Formula, Symmetry, Case, experimental value, Method, Result
AlBP2, R3m, "+2% uniaxial strain along [0001], other dimensions held", -, r2SCANh, theoretical Eg^dir 2.442 eV; energy difference ΔE with respect to the unstrained lattice 5.662 meV/atom; stress along the uniaxial loading direction (positive for tension) 5.696 GPa
tetragonal CuInO3SSr2, P4/nmm, "(001) biaxial strain, ε∥ = +1.6%, ε⊥ = 0", "unstrained CuInO3SSr2 (P4/nmm): band gap 2.29 eV (powder, diffuse reflectance)", DSH, theoretical Eg^dir 2.768 eV